First-principles data

orthorhombic Ti₅VN₃ (space group Cmmm) / r2SCAN meta-GGA / cell length a: 6.984 angstrom / b-axis lattice constant: 20.57 angstrom / c: 2.997 angstrom
Co, (0001) thin film, t ≈ 10 Å, outermost Co atoms replaced with Fe / HISS / calculated electronic band gap: 0.00 eV
orthorhombic ZrIrGe (space group Pnma) / HSE06 hybrid DFT / Debye characteristic temperature from elastic data: 388.2 K [measured: Debye temperature = 374 K (polycrystal, calorimetric, T^3 term of low-temperature specific heat)]
Ni3Te2Se4 (space group C2/m), (110) surface, 10.8 Å film / DFT (PBEsol) / DOS within ~0.2 eV of E_F: 0.649 states/eV per atom
triclinic HgZnCdSSe₂ (space group P1) / DFT (PBEsol) (remark: doubtful: it relaxed to a cell whose proportions differ from the given one's by over 8%) / V/N: 25.1 A^3/atom
rhombohedral ordered In₀.₇₅Ga₀.₂₅Se (space group R3m), point defect Vac_Ga⁰, cell size N_atoms = 32 / DFT-LDA (remark: doubtful: the moment doesn't fit the electron count, so bands are partly filled on this k-mesh) / total magnetization of the cell: 0.587 Bohr magnetons / max. atomic spin moment m_s: 0.093 Bohr magnetons
tetragonal La₃Pd₂Si₂N₃ (100) (space group I4/mmm), 3.9 Å slab / r²SCAN+SOC / calculated electronic band gap: 0.00 eV
tetragonal MgC₂ (space group P4₂/mnm), point defect Ag_Mg, substituted fraction x = 1/16 / r2SCAN meta-GGA / cell length a: 3.936 angstrom / c: 4.949 angstrom / average of the 2 shortest interatomic distances from the doping site: 2.102 angstrom / volumetric strain based on volume per atom: 0.257 %
trigonal HfTaCN (112̄0) (space group P3m1), 9.3 Å slab / DFT (PBEsol) / electron work function: 3.94 eV
Ga5PSb4 (space group Imm2) / HSE06 hybrid DFT (remark: doubtful: it includes the strain energy of another functional's geometry) / formation energy per atom: -0.27 eV atom⁻¹
Hf3ZrPt4Ga2Bi2 (space group C2) / DD-RSH-CAM / calculated electronic band gap: 0.98 eV
cubic HfRhPdSn (space group F4̄3m) / HSE03 / DOS within ~0.2 eV of E_F: 0.468 states/eV per atom / avg. Fermi velocity v_F: 4.862 10⁵ m/s